Calculated properties

Calculations on CsCl-type TlBr (Pm-3m) with HSE06+D3 yield a cell length a of 3.929 Å. In experiments on it, a = 3.97 Å (CsCl type, 298 K).

Calculations on lutetium nitride (LuN) (Fm-3m, No. 225) with revPBE yield a cell length a of 4.791 Å. Measurements on LuN (Fm-3m) find a = 4.76 Å (powder).

With r2SCAN0, we obtain for yttrium chromate(V) (YCrO4) (I41/amd, No. 141) a m_spin(Cr) of 0.79 μB.

With r2SCAN0, we obtain for tetragonal LaOCl (P4/nmm) a cell length a of 4.110 Å and a c-axis lattice parameter of 6.920 Å. Measurements on it find a = 4.117, c = 6.881 Å.

Calculations on Mn3B4 (Immm, No. 71) with SCAN yield a magnetic moment per atom of 1.00 μB/atom.

With HSE06+D3, we obtain for ErAu (Pm-3m, No. 221) a heat of formation of -0.92 eV/atom.

With HSEsol, we obtain for Ca2ZnSi2O7 (P-421m, No. 113) a theoretical band gap of 5.87 eV.

With B3LYP, we obtain for LuCoC2 (Amm2, No. 38) a m_spin(Co) of 0.00 μB.

Calculations on BaNd2CuO5 (P4/mbm, No. 127) with LDA yield a static relative permittivity of 20.8. When it is measured, the static permittivity is 17.6 (ceramic, microwave frequency).

With AM05, we obtain for SrMn2As2 (P-3m1, No. 164) a heat of formation of -0.48 eV/atom.

Calculations on Ruddlesden-Popper Ba3Zr2S7 (P42/mnm, No. 136) with PBE0 yield a heat of formation of -2.12 eV/atom.

With G₀W₀@r2SCAN, we obtain for cadmium telluromolybdate (CdMoTeO6) (P-421m, No. 113) (on the r2SCAN+rVV10 structure) a theoretical minimum direct band gap of 5.04 eV. Experimentally, CdMoTeO6 (P-421m) has a band gap of 3.59 eV (tetragonal).